| Formula | Symmetry | Case | Functional | Result | measured |
|---|---|---|---|---|---|
| tetragonal Pb6SnSe7 | I4/mmm | - | PBE | G_Hill 27.48 GPa; E_Hill 68.96 GPa; C11 81.72 GPa; C12 46.79 GPa; C13 12.23 GPa | - |
| cubic HfC | Fm-3m | fixed TaC cell | MACE-MPA-0 (machine-learned potential) | G_Hill 262.4 GPa; E_Hill 648.8 GPa; C11 845.7 GPa; C12 192.2 GPa; C44 226.5 GPa; νH 0.236 | unstrained HfC (B1 NaCl, Fm-3m): C11 = 500 GPa (298 K), C12 = 114 GPa (298 K); unstrained HfC (Fm-3m): shear modulus = 179 GPa (ceramic, 298 K, self-bonded sintered compact), Young's modulus = 461 GPa (room-temperature experiment of Brown et al. 1966), C44 = 180 GPa, Poisson's ratio = 0.18 (298 K) |
| tetragonal MnFeCo | I4mm | - | MACE-MPA-0 (machine-learned potential) | G_Hill 65.95 GPa; E_Hill 160.2 GPa; C11 213.2 GPa; C12 -34.16 GPa; C13 93.23 GPa; C33 148.4 GPa | - |
| monoclinic Ta2PSbS2 | Cm | - | PET-OMAD-S (machine-learned potential) | G_Hill 52.91 GPa; E_Hill 132.7 GPa; νH 0.254; longitudinal wave speed cL in a polycrystal 4.320 km/s; shear sound speed (polycrystalline) 2.481 km/s; elastic Debye temperature θD 309.5 K | - |